{"formula": "BaCo3Cu2", "sg": "P6/mmm", "xc": "PBEsol", "bulk modulus [GPa]": 112}
{"formula": "Ta4FeCu3", "sg": "P4/mmm", "case": "on the lattice of Zr4FeCu3", "xc": "r2SCAN", "magnetic moment [μB/atom]": 0.23}
{"formula": "RbCoBiCl6", "sg": "P312", "case": "spins ferromagnetic", "xc": "mTASK", "remark": "doubtful: the cells may be in different spin or electronic states, so their differences needn't come from the stated change", "calculated band gap [eV]": 2.73}
{"formula": "Al5As4Sb", "sg": "I-4", "case": "+2.25% uniaxial strain along [001]", "xc": "r2SCAN", "hole mass (harmonic mean over directions) [m_e]": 0.260, "energy relative to the unstrained cell [meV/atom]": 2.965, "uniaxial stress, positive in tension [GPa]": 1.798}
{"formula": "CsPZn", "sg": "P-6m2, no. 187", "xc": "HSE06", "volume [Å³/atom]": 28.7}
{"formula": "AlB2-type CrB2", "sg": "P6/mmm", "xc": "PBEsol", "bulk modulus [GPa]": 256, "expt.": "bulk modulus = 240.2 GPa (single crystal, 300 K, rectangular parallelepiped resonance)"}
{"formula": "S6TaZr2", "sg": "C2/m, no. 12", "xc": "LDA", "density of states within about 0.2 eV of the Fermi level [states/eV per atom]": 0.347}
{"formula": "Si5Ge4Sn", "sg": "Imm2", "xc": "GFN1-xTB (tight binding)", "bulk modulus [GPa]": 76}